DFT (r2SCAN) gives stannite SnHgCu₂S₄ (remark: without LO-TO splitting) a highest-frequency Γ mode without LO–TO splitting of 343 cm-1.

r2SCAN+D4 gives rhombohedral In₂ZnS₄ a computed minimum direct band gap of 0.570 eV. In experiments on it, the band gap is 2.86 eV (single crystal, optical absorption at room temperature).

DFT (r2SCAN) gives Ni₆TaSi₄ in P-6m2, hexagonal a volumetric mass density of 8.325 g/cm^3, a mean nearest-neighbour distance of 2.279 Å, a unit cell dimension a of 6.516 Å, a unit-cell edge length c of 3.502 Å and a mean Ta-site bond distance (CN = 12) of 2.813 Å.

MS-PBEl predicts that Ga₂NiPtCa in I-4m2, tetragonal has an E_f of -0.6 eV/atom.

r2SCAN+D4 predicts that Zn₇S₄Se₃ in R3m, rhombohedral has a cell volume per atom of 21 Å3/atom.

BEEF-vdW gives ordered Cd₀.₇₅Zn₀.₂₅S₀.₁₂₅Se₀.₈₇₅ in P3m1, trigonal ((0001) in-plane biaxial strain of +4.5%) a cell volume per atom of 30 Å3/atom.

hybrid DFT (HSE06) predicts that SrIrRhSe6 in P312 has a lowest optical phonon frequency at Γ (imaginary shown as negative) of -41.02 cm-1.

PET-MAD-S 1.6+D3(BJ) (machine-learned potential) predicts that Y₃Se₂SF₃ in R32, rhombohedral has a cell volume per atom of 18 Å3/atom.

DFT (r2SCAN) predicts that ordered LiAgSe₀.₇₅S₀.₂₅ in Cm, monoclinic has a volumetric mass density of 5.166 g/cm^3, a mean nearest-neighbour distance of 2.520 Å, a unit cell dimension a of 8.917 Å, a lattice constant b of 8.385 Å, a unit-cell edge length c of 7.684 Å and a β (conventional cell) of 125.4 deg.

DFT (r2SCAN) gives WTaN₂ in Pmc2₁, orthorhombic a volumetric mass density of 13.26 g/cm^3, a mean nearest-neighbour distance of 2.009 Å, a unit cell dimension a of 2.999 Å, a lattice constant b of 5.741 Å, a unit-cell edge length c of 5.713 Å and a mean W-site bond distance (CN = 4) of 2.031 Å.

PET-MAD-S 1.6 (machine-learned potential) predicts that TiSrN₂ in R-3m, rhombohedral has a lowest optical phonon frequency at Γ (imaginary shown as negative) of -174.7 cm-1.

DFT (PBEsol) predicts that Zn₄Au₅Ag in C2/m, monoclinic has a cell volume per atom of 16 Å3/atom.